Calculated properties

Formula  Symmetry  Case  Functional  Result  observed
monoclinic ScSb₃Se₃Te₃  No. 8  under 2 GPa pressure  DFT (PBE)  volume 28.9 Å³/atom  -
rhombohedral ordered Ga₁.₅Al₀.₅O₃  No. 146  +2% equibiaxial strain in (0001)  DFT (PBEsol)  calculated smallest direct gap 2.633 eV  Ga1.5Al0.5O3 (alloy, monoclinic beta, C2/m): band gap = 5.15 eV (film, XPS energy loss onset)
ZrTiSnSe6  -  sheet, -1.2% biaxial strain in its plane  r2SCAN meta-GGA  calculated smallest direct gap 0.676 eV  -
rhombohedral ordered In₀.₂₅Al₀.₇₅P  No. 160  +1.5% equibiaxial strain in (10-10)  DFT (PBE)  calculated band gap 1.10 eV  -